First-principles data

When Zn$_{2}$Al [I4/mmm] is calculated with DFT-r2SCAN, the volume is 15.0 Å3/atom.
We ran r2SCAN+rVV10 on C6H2N14O4 [P21/c] and found that its volume is 11.2 Å3/atom. In the lab, C6H2N14O4 (P21/c) shows a volume of 11.48 Å³/atom (173 K, diffraction).
When AgAu$_{3}$Zn$_{5}$ [P6$_{3}$/mcm] is calculated with DFT-r2SCAN, the volume is 15.7 Å3/atom.
When Ta$_{3}$Ir$_{4}$Zn [P4/mmm] is calculated with DFT-r2SCAN, the volume is 15.3 Å3/atom.
We ran DFT-r2SCAN on Sc3Au4Zn2Ga2 [P-3m1] and found that its volume is 18.7 Å3/atom.
We ran DFT-r2SCAN on scheelite-type potassium tetraoxorhenate(VII) and found that its volume is 16.9 Å3/atom. When it is measured, the volume is 16.92 Å³/atom (diffraction).
When KCu$_{2}$TcCl$_{8}$ [P$\bar{1}$] is calculated with r2SCAN+rVV10, the volume is 24.5 Å3/atom.
We ran r2SCAN+U on Li$_{4}$CrRhO$_{6}$ [P1] and found that its volume is 8.7 Å3/atom.